{"formula": "Ti₂InC", "sg": "P6₃/mmc", "case": "+2.4% biaxial strain in the (10-10) plane", "xc": "r²SCAN", "bulk resistivity at room temperature [micro-ohm cm]": 13.8, "experiment": "unstrained Ti2InC (P63/mmc): resistivity 20 μΩ cm (polycrystal, 295 K)"}
{"formula": "Zr₂GaS₄", "sg": "P2/m", "xc": "GGA-PBEsol", "bulk resistivity at room temperature [micro-ohm cm]": 90.4}
{"formula": "Ca3Al4Cd2", "sg": "P-62m", "xc": "r²SCAN", "bulk resistivity at room temperature [micro-ohm cm]": 28.9}
{"formula": "ZrTa₂SiC₂", "sg": "P6₃mc", "xc": "GGA-PBEsol", "bulk resistivity at room temperature [micro-ohm cm]": 19.7}
{"formula": "SrAuPtSi₂", "sg": "I4̄m2", "xc": "GGA-PBEsol", "bulk resistivity at room temperature [micro-ohm cm]": 35.2}
{"formula": "Nb₅VCN₅", "sg": "P3m1", "xc": "r²SCAN", "bulk resistivity at room temperature [micro-ohm cm]": 26.2}
{"formula": "AgCu₂Sn", "sg": "I4̄m2", "xc": "GGA-PBEsol", "bulk resistivity at room temperature [micro-ohm cm]": 7.7}
{"formula": "Ca₂AgAl₇", "sg": "P4mm", "xc": "GGA-PBEsol", "bulk resistivity at room temperature [micro-ohm cm]": 13.4}